DFT results

Task: estimate the r2SCAN+D3(BJ) result for monoclinic zirconium tetrabromide (ZrBr4) (P2/c).
Answer: ΔEf -1.8 eV atom⁻¹
Measurements on ZrBr4 (cubic, Pa-3) find a formation enthalpy of -760.7 kJ/mol (298 K).

Q: What does GGA-PBE give for trigonal BaSrMnSnO6 (P3m1)?
A: The ΔEf is -2.1 eV atom⁻¹.

Task: estimate the GGA-PBEsol result for tetragonal CsKH2F4 (I422).
Answer: ΔEf -2.3 eV atom⁻¹

Task: estimate the RPBE result for trigonal RuCu2Al6 intermetallic (P-3m1) (remark: doubtful: it includes the strain energy of another functional's geometry).
Answer: ΔEf -0.2 eV atom⁻¹

Task: estimate the PET-OMat-S (machine-learned potential) result for Sn2Si3Ge5 (C2).
Answer: ΔEf 0.0 eV atom⁻¹

Q: What does SevenNet-0 (machine-learned potential) give for trigonal IrPt2Ni5Si4 (iridium platinum nickel silicide) (P3m1)?
A: The ΔEf is -0.5 eV atom⁻¹.

Q: What does GGA-PBE give for rhombohedral PbSiGe2 (R3m) (remark: doubtful: it includes the strain energy of another functional's geometry)?
A: The ΔEf is 0.3 eV atom⁻¹.

Q: What does r²SCAN give for hexagonal TaMn2 intermetallic (P6_3/mmc) (remark: doubtful: it includes the strain energy of another functional's geometry)?
A: The ΔEf is 0.0 eV atom⁻¹.
In the lab, it shows a formation enthalpy of -43.51 kJ/mol (C14 Laves, MgZn2-type, high-temperature direct synthesis calorimetry).

Task: estimate the GGA-PBEsol result for tetragonal MgBiSbO6 (P4_2nm).
Answer: ΔEf -1.6 eV atom⁻¹

Q: What does PBE+D3(BJ) give for InGaS3 (Cc) (remark: doubtful: it includes the strain energy of another functional's geometry)?
A: The ΔEf is -0.7 eV atom⁻¹.

Q: What does GGA-PBE give for quartz (silica) (P3_121)?
A: The ΔEf is -2.8 eV atom⁻¹.
As measured, it has a formation enthalpy of -910 kJ/mol (α quartz, 298 K).

Task: estimate the GGA-PBEsol result for orthorhombic Fe2PtNi intermetallic (Pmmm).
Answer: ΔEf -0.1 eV atom⁻¹

Task: estimate the PBE+D3(BJ) result for monoclinic Bi2ScSbS3Te3 (Cm).
Answer: ΔEf -0.6 eV atom⁻¹

Task: estimate the SevenNet-l3i5 (machine-learned potential) result for KFe2As2 (I4/mmm).
Answer: ΔEf -0.3 eV atom⁻¹

Task: estimate the LDA result for triclinic SiGe2N4 (P1) (remark: doubtful: it includes the strain energy of another functional's geometry).
Answer: ΔEf -0.8 eV atom⁻¹

Task: estimate the GGA-PBEsol result for cubic Pt3Au intermetallic (Pm-3m).
Answer: ΔEf 0.1 eV atom⁻¹

Task: estimate the rev-vdW-DF2 result for trigonal Ge2Sc2Se5 (P-3m1).
Answer: ΔEf -1.0 eV atom⁻¹

Q: What does vdW-DF-cx give for trigonal TiNb2MoN4 (titanium niobium molybdenum nitride) (P-3m1) (remark: doubtful: it includes the strain energy of another functional's geometry)?
A: The ΔEf is -1.3 eV atom⁻¹.

Task: estimate the WC result for monoclinic Ta2Nb4CN2 (C2) (remark: doubtful: it includes the strain energy of another functional's geometry).
Answer: ΔEf -0.9 eV atom⁻¹

Task: estimate the GGA-PBEsol result for tetragonal V5CrSi2 (vanadium chromium silicide) (P-4m2).
Answer: ΔEf -0.5 eV atom⁻¹

Q: What does LDA give for a two-dimensional structure of monoclinic ordered BiBr1.5I1.5 (Cm) (1-layer-thick film) (remark: doubtful: it includes the strain energy of another functional's geometry)?
A: The ΔEf is -0.9 eV atom⁻¹.

Q: What does PET-OMAD-S (machine-learned potential) give for HfTiSe4 (C2/m) (remark: doubtful: it includes the strain energy of another functional's geometry)?
A: The ΔEf is -1.2 eV atom⁻¹.

Task: estimate the r2SCAN+D3(BJ)-ATM result for tetragonal ordered In0.8Ga0.2Sb (I-4m2) (remark: doubtful: it includes the strain energy of another functional's geometry).
Answer: ΔEf -0.2 eV atom⁻¹

Q: What does GGA-PBEsol give for La2Zr2O7 (Fd-3m)?
A: The ΔEf is -3.6 eV atom⁻¹.
In experiments on it, the formation enthalpy is -4102 kJ/mol, or -3.865 eV/atom (powder, 298 K, high-temperature oxide melt drop solution calorimetry).